{"compound": "c-BAs", "method": "HSE06", "net magnetic moment [μB/atom]": 0.00}
{"compound": "stannite Ag2ZnSnS4", "method": "HSE06 with spin-orbit coupling where it matters, at 300 K", "density-of-states mass of the electrons in HSE06 [mₑ]": 0.19}
{"compound": "Ta2Ir2InSb", "space_group": "I-42d", "method": "Meep, on r2SCAN with the gap of HSE06", "wire-grid extinction ratio at 365 nm [dB]": 49.6, "wire-grid transmittance at 365 nm [%]": 57}
{"compound": "Pt2GaSn", "space_group": "P6_3/mmc", "system": "start: r²SCAN", "method": "G0W0 from r2SCAN", "lifetime of electrons at 2 eV by G0W0 [fs]": 9.8, "inelastic mean free path of electrons at 2 eV by G0W0 [nm]": 8.1, "lifetime of holes at 2 eV by G0W0 [fs]": 16.7, "inelastic mean free path of holes at 2 eV by G0W0 [nm]": 5.6, "inelastic mean free path of electrons at 5 eV by G0W0 [nm]": 2.1}
{"compound": "Lu3Au3Sb4", "space_group": "I-43d", "method": "r2SCAN+rVV10", "net magnetic moment [μB/atom]": 0.00}
{"compound": "ReCoB", "space_group": "Pnma", "system": "spin-unpolarized", "method": "r2SCAN", "formation energy [eV/atom]": -0.22}
{"compound": "NbSiAs", "space_group": "P4/nmm", "method": "r2SCAN", "net magnetic moment [μB/atom]": 0.00}
{"compound": "ordered HgAs1.5P0.5", "space_group": "C2", "method": "perturbation theory (r2SCAN)", "electronic permittivity, as AMSET was given it": 14.2}
{"compound": "Sc4N3", "space_group": "Pm-3m", "method": "r2SCAN", "remark": "the magnetic order is undecided", "net magnetic moment [μB/atom]": 0.04}
{"compound": "CsLu(SeO3)I2", "space_group": "P2_1/m", "system": "temperature: 300", "method": "r2SCAN", "lattice thermal conductivity along c at 300 K by the Boltzmann equation in r2SCAN [W/(m K)]": 0.33}
{"compound": "TaC", "space_group": "R-3m", "method": "r2SCAN", "volume [Å³/atom]": 11.1, "experimental value": "TaC (Fm-3m): volume 11.04 Å³/atom (diffraction)"}
{"compound": "MgIr2Se4", "space_group": "Fd-3m", "system": "temperature: 300", "method": "Boltzmann equation in r2SCAN", "mean lattice thermal conductivity in r2SCAN at 300 K [W/(m K)]": 18.2, "lattice thermal conductivity in its worst direction at 300 K by the Boltzmann equation in r2SCAN [W/(m K)]": 18.19, "ratio of the best direction's lattice thermal conductivity to the worst's at 300 K by the Boltzmann equation in r2SCAN": 1.00, "mean width of the phonons, as a share of their frequency, at 300 K by the Boltzmann equation in r2SCAN [%]": 0.29, "share of the lattice thermal conductivity that is tunnelling between modes at 300 K by the Boltzmann equation in r2SCAN [%]": 1.07}